Simulation summary

With SCAN, we obtain for Y3PdIn2Al3 (P-62m) a volume of 22 Å³/atom.
Calculations on Br6 Cs2 Li1 Rh1 (P3̄m1) with PET-OMAD-S (machine-learned potential) yield a volume of 30 Å³/atom.
Calculations on Co4 Mn1 Ti3 (Im3̄m) with PET-OMat-S (machine-learned potential) yield a shear modulus (Hill average) of 74.29 GPa, a Young's modulus (Hill average) of 191.4 GPa, an elastic constant C11 of 236.8 GPa, an elastic constant C12 of 107.2 GPa, an elastic constant C44 of 81.39 GPa and a Poisson's ratio (Hill average) of 0.288.
Experimentally, unstrained WS2 (R3m) has a volume of 17.74 Å³/atom (diffraction). With HSE06+D3, we obtain for rhombohedral WS₂ (uniaxial [11̄00] strain of -0.8%) a volume of 18 Å³/atom.
With PET-OMAD-S (machine-learned potential), we obtain for Al2 As1 Sb1 (P4̄m2) (remark: without LO-TO splitting) a top optical phonon of 349 cm-1.
Calculations on Al3 As1 In1 N3 (R3m) ((0001) plane strained biaxially by +1.5%, remaining dimensions unchanged) with GGA-PBEsol (remark: doubtful: the k-mesh, or the interpolation on it, may be too coarse; without LO-TO splitting) yield a top optical phonon of 699 cm-1.
Calculations on Ag1 Ni1 Ti2 (P4/mmm) with PBEsol+DMFT yield a largest lasting moment of a d shell in the paramagnet of 0.299 μB, a largest instantaneous moment of a d shell of 1.690 μB and a mass enhancement of the quasiparticles of 1.325.
With PET-MAD-S 1.6 (machine-learned potential), we obtain for Cu3 Sn1 (P6₃/mmc) ((112̄0) plane strained biaxially by +3%, remaining dimensions unchanged) a lowest optical phonon at the zone centre (negative if imaginary) of 71.75 cm⁻¹.
With GGA-PBEsol, we obtain for Ba2 Bi1 O6 Sn1 (Fm3̄m) a calculated band gap of 0.0 eV.
Calculations on Cs1 H6 In1 Li1 Rb1 (P3m1) with PET-OMat-S (machine-learned potential) yield an elastic constant C44 of 4.98 GPa, a Poisson's ratio (Hill average) of 0.255, a longitudinal speed of sound in a polycrystal of 2.857 km/s, a transverse speed of sound in a polycrystal of 1.638 km/s and an elastic Debye temperature of 208.5 K.
With BEEF-vdW, we obtain for ReRh2 (Cmcm) a calculated band gap of 0.0 eV.
Calculations on Nb3 S1 Se7 W1 (P3m1) with rVV10 yield a density of states within about 0.4 eV of the Fermi level of 0.609 states/eV per atom, a shear modulus (Hill average) of 20.20 GPa, a Young's modulus (Hill average) of 53.01 GPa, an elastic constant C11 of 142.4 GPa, an elastic constant C12 of 45.34 GPa and an elastic constant C13 of 13.39 GPa.
Calculations on Ag1 Cu1 Ti4 Zr6 (I4/mmm) with r²SCAN yield an energy of formation of 0.0 eV/atom.
With optB86b-vdW, we obtain for LaScSi (P4/nmm) an energy of formation of -0.6 eV/atom.
With optB88-vdW, we obtain for ScCdPd4 (F-43m) (on the lattice of ScCdNi4) a calculated band gap of 0.0 eV.
With r²SCAN, we obtain for ZrTiCo2Cu2In2 (P-4m2) a density of states within about 0.2 eV of the Fermi level of 0.876 states/eV per atom.
With HSE, we obtain for Ca4 Cd1 Se6 Sr1 (C2/m) ((010)-plane biaxial strain: -1.2%) a calculated band gap of 2.9 eV.
In the lab, unstrained Bi2Ti4O11 (C2/c) shows a density of 6.1 g/cm³ (single crystal, pycnometric). Calculations on β-Bi₂Ti₄O₁₁ ((001)-plane biaxial strain: +2%) with HSE yield a lattice constant a of 15.01 Å, a lattice constant b of 3.835 Å, a lattice constant c of 10.19 Å, a density of 6.188 g/cm³, a mean distance to the nearest neighbour of 1.942 Å and a shortest distance from Bi to its first shell of neighbours of 2.119 Å.
Calculations on Hg1 Se1 Te2 Zn2 (Cm) with r²SCAN yield a hole mass (harmonic mean over directions) of 0.167 m_e.
With PBEsol+SOC, we obtain for Pt1 Sn1 Zr1 (P6̄2m) (remark: doubtful: the average over energy may be far from the value at the Fermi level itself, and can even change the other way) a density of states within about 0.2 eV of the Fermi level of 0.606 states/eV per atom.
Experiment gives As1 Cu3 (phase not stated) a formation enthalpy of -2.8 kcal/mol, or -0.0304 eV/atom (298 K). With MACE-MPA-0 (machine-learned potential), we obtain for As1 Cu3 (P6₃22) an energy of formation of 0.2 eV/atom.
With rVV10, we obtain for Pb2 S1 Se2 Te1 (P3m1) a volume of 32 Å³/atom.
Calculations on Hf2 S2 Se4 Sn1 (P3m1) with HSE06+D3(BJ) yield a calculated smallest direct gap of 2.012 eV.
With DFT-LDA, we obtain for MgY4Se7 (Cm) a volume of 24 Å³/atom.